Simulation summary

| Compound | Space group | Functional | Volume per atom [A^3/atom] | lab value |
|---|---|---|---|---|
| orthorhombic Al4NPAs2 | No. 25 | r²SCAN | 18.5 | - |
| tetragonal LaYCu4O8 | No. 82 | GGA-PBEsol | 11.3 | - |
| monoclinic SrAg2SnS2Se2 | No. 5 | GGA-PBEsol | 24.5 | - |
| cubic K2NiF6 | No. 225 | PET-OMAD-S (machine-learned potential) | 14.7 | - |
| Sc2Ni6Si | P-3m1 | PET-OMat-S (machine-learned potential) | 13.1 | - |
| Na6CdGe2 | C2/m | PET-OMat-S (machine-learned potential) | 27.2 | - |
| tetragonal ordered CoGa0.2Al0.8 | No. 123 | PET-OMat-S (machine-learned potential) | 11.7 | - |
| tetragonal Mg2Sc3Zr | No. 123 | GGA-PBEsol | 22.9 | - |
| orthorhombic Hg6Zn5CdSe4Te8 | No. 42 | Stillinger-Weber (force field) | 29.3 | - |
| CdSn5Se6 | C2/m | r²SCAN | 26.7 | - |
| trigonal Pr2O2S | No. 164 | GGA-PBEsol | 17.4 | - |
| rhombohedral Pt3Au2 | No. 166 | PET-OMat-S (machine-learned potential) | 16.4 | - |
| tetragonal ordered Ti0.75Zr0.25O2 | No. 121 | r²SCAN | 10.3 | - |
| trigonal Pd2Ga2Cd | No. 164 | optPBE-vdW | 18.5 | - |
| hexagonal Na2CO3 | No. 194 | GGA-PBEsol | 12.3 | Na2CO3 (C2/m): volume = 11.39 Å³/atom (110 K, diffraction) |
| monoclinic Yb3LuO4Cl4 | No. 6 | rev-vdW-DF2 | 18.2 | - |
| KNa7O4 | Imm2 | HSE | 17.5 | - |
| monoclinic Ag2SiTe3 | No. 8 | r²SCAN | 30.5 | - |
| orthorhombic Lu5ScZn5Si | No. 35 | r²SCAN | 20.2 | - |
| monoclinic Cu4Hf2Se5S | No. 6 | PET-MAD-S 1.6 (machine-learned potential) | 21.0 | - |
| orthorhombic TaTeSe3 | No. 40 | GGA-PBEsol | 23.7 | - |
| orthorhombic Pt3ZnPbSb | No. 38 | r²SCAN | 19.8 | - |
| tetragonal ordered Cd0.8Hg0.2Se | No. 119 | HSE | 29.1 | - |
| ZnIn2Se4 | P-42m | GGA-PBEsol | 26.6 | ZnIn2Se4 (I-4): volume = 26.60 Å³/atom (diffraction) |